Ir2CoPt (P4mm), (110) surface, 5.7 Å film; vdW-DF-C09; density of states within about 0.2 eV of the Fermi level 1.444 states/eV per atom; spin polarisation near the Fermi level -15.31 %; largest spin moment on one atom 1.435 μB
InGa5AlSb7 (P1), pair in the middle configuration; hybrid DFT (HSE06); calculated widest gap near the Fermi level 0.799 eV; calculated gap between filled and empty levels 0.799 eV; interaction energy of the pair (negative for attraction) -0.044 eV
Sc2ZnGa (P4/mmm), tin replacing gallium (Sn_Ga), substitution level 1/8; DFT (r2SCAN); density of states within about 0.4 eV of the Fermi level 0.570 states/eV per atom
RhAs (Pnma); DFT (r2SCAN); lattice constant a 5.679 Å; lattice constant b 3.612 Å; lattice constant c 6.094 Å; density 9.449 g/cm³; mean distance to the nearest neighbour 2.427 Å; shortest distance between two atoms 2.427 Å [experiment: a = 5.65, b = 3.58, c = 6 Å (on the paper's own axes), density 9.72 g/cm³ (cherepanovite, natural mineral with minor Ru, Pt, Ni, calculated from X-ray cell)]